Computed values

compound & space group & system & lab value & functional & result \\
\hline
hcp Al & P63/mmc & - & Al (phase not stated): density = 2.7 g/cm³ (4.2 K, 99.7% purity) & r²SCAN & density 2.812 g/cm³; mean distance to the nearest neighbour 2.810 Å; lattice constant a 2.810 Å; lattice constant c 4.662 Å; mean distance from the Al site to its 12 nearest neighbours 2.825 Å \\
Co1 Fe2 Pt1 & Pmmm, orthorhombic & - & - & DFT-LDA & density of states within about 0.2 eV of the Fermi level 1.543 states/eV per atom; mean Fermi velocity 2.122 10⁵ m/s; spin polarisation near the Fermi level 40.41 %; largest spin moment on one atom 1.976 μB \\
Ho1 Mn6 S8 & P1, triclinic & - & - & GGA-PBE & lattice constant a 6.193 Å; lattice constant b 6.197 Å; lattice constant c 6.221 Å \\
Ag3 Cu1 In8 & C222, orthorhombic & (001) biaxial strain, ε = -1.5% & - & r²SCAN & longest distance from In to its first shell of neighbours 3.806 Å; strain normal to the (001) plane 0.883 % \\
Si4 Ti3 W1 & Pmm2, orthorhombic & uniaxial strain ∥ [001]: -1.5% & - & GGA-PBEsol & volume 14.4 Å³/atom \\
t-ZrO$_2$ & - & - & volume = 11.13 Å³/atom (diffraction) & PET-OMAD-S (machine-learned potential) & volume 11.1 Å³/atom \\
W3MoO12 & P4/mmm & +1% biaxial strain in the (001) plane & - & SevenNet-0 (machine-learned potential) & energy relative to the unstrained cell 5.183 meV/atom; mean in-plane stress, positive in tension 5.634 GPa \\
ordered Mg$_{0.5}$Zn$_{0.5}$O & Cmmm, orthorhombic & (001) biaxial strain, ε = -1.6% & Mg0.5Zn0.5O (alloy, P63mc): band gap = 4.5 eV (film) & r²SCAN & calculated smallest direct gap 2.561 eV \\
Nb2 Si4 Ti1 V1 & Pmm2, orthorhombic & uniaxial strain ∥ [100]: -1.2% & - & GGA-PBEsol & volume 14.7 Å³/atom \\
BaSrTi2O6 & P4/mmm & -3% uniaxial strain along [001] & - & rigid-ion Morse (force field) & energy relative to the unstrained cell 5.798 meV/atom; uniaxial stress, positive in tension -5.105 GPa \\
Ir6 Mo1 Si6 & P6/mmm, hexagonal & - & - & GGA-PBE & net moment 0.12 μB/atom \\
Co3 Ni2 Pd1 & P$\bar{3}$m1, trigonal & - & - & SevenNet-l3i5 (machine-learned potential) & bulk modulus 254 GPa \\